rhombohedral GdOF: theory against experiment

### Lattice constant a
| source | value | notes |
|---|---|---|
| PBEsol | 3.835 Å | calculated |
| lab | 3.869 Å | rhombohedral, hexagonal axes |

### Formation energy
| source | value | notes |
|---|---|---|
| PBE | -3.79 eV/atom | calculated |
| HSE06 | -3.943 eV/atom | calculated |
| r²SCAN | -4.108 eV/atom | calculated |
| lab | -1201 kJ/mol, or -4.148 eV/atom | formation enthalpy, powder, 298 K, oxide melt drop solution calorimetry |

### Lattice constant c
| source | value | notes |
|---|---|---|
| PBEsol | 19.17 Å | calculated |
| lab | 19.269 Å | powder X-ray diffraction |
| lab | 19.268 Å | rhombohedral |